Calculated properties

MS2 run on ordered Hf₀.₅Zr₀.₅MoSi (Pmc2₁), +1.6% biaxial strain in the (001) plane finished: DOS within ~0.4 eV of EF = 0.450 states/eV per atom
PET-OMat-S (machine-learned potential) run on TaZrCN (P3m1) (remark: without LO-TO splitting) finished: top zone-centre optical mode = 599 cm-1
PBE run on Sb₂MnFeO₆ (R3) finished: DOS within ~0.2 eV of EF = 0.317 states/eV per atom, spin polarization around the Fermi energy = -100 %, largest on-site spin moment = 3.855 Bohr magnetons
PBE run on ordered In₀.₃₇₅Ga₀.₃₇₅Al₀.₂₅N (Cm), -3% biaxial strain in the (100) plane finished: harmonic average of the effective mass of holes over crystal directions = 0.416 m_e, elastic strain energy = 24.75 meV per atom, average in-plane stress (tensile positive) = -10.63 GPa
PBEsol run on InGaAsBi (R3m), on the lattice of InGaAsSb finished: elastic constant C44 = 19.18 GPa, Hill-averaged Poisson ratio = 0.335, polycrystalline longitudinal sound velocity = 3.632 km s⁻¹, speed of sound (shear waves, polycrystal) = 1.809 km s⁻¹, θD from the mean sound velocity = 198.2 K
r2SCAN run on GeSiAs2O (Cc) finished: calculated Eg^dir = 1.219 eV
r2SCAN run on CdZnTe2 (Pmn21), -1% biaxial strain in the (001) plane finished: largest Zn–ligand distance in the first coordination shell = 2.678 Å, ε⊥ (normal to the (001) plane) = 0.645 %
PBEsol+U run on ordered TiNCl₀.₅Br₀.₅ (Pmm2) (remark: doubtful) finished: effective mass of electrons = 0.46 m_e
PBE run on CuAlCo₂ (P6̄m2) finished: magnetic moment = 0.54 μ_B/atom
PBEsol run on alpha-GeTe, +1.5% biaxial strain in the (0001) plane (remark: without LO-TO splitting) finished: top zone-centre optical mode = 110 cm-1 [experiment: unstrained GeTe (rhombohedral, R3m): highest zone-centre phonon = 123 cm⁻¹ (A1 mode, Raman)]
r2SCAN run on GaAlO3 (I4/mcm) finished: effective mass of electrons = 0.21 m_e
rev-vdW-DF2 run on BAs (P6₃/mmc) finished: V/N = 18.2 Å³/atom [experiment: BAs (F-43m): volume = 13.63 Å³/atom (diffraction)]
PBEsol run on InSi₂PO₈ (I4̄m2) finished: V/N = 9.7 Å³/atom
PBEsol run on NbCsO₃ (R3m) finished: harmonic average of the effective mass of holes over crystal directions = 2.252 m_e
PW91 run on WTa (R3̄m) finished: DOS within ~0.2 eV of EF = 0.925 states/eV per atom, mean Fermi speed = 5.633 10⁵ m/s, energy relative to the Cmmm phase = 378.8 meV per atom
rigid-ion Morse (force field) run on ZrAl₂BaO₆ (P4/mmm) finished: V/N = 10.6 Å³/atom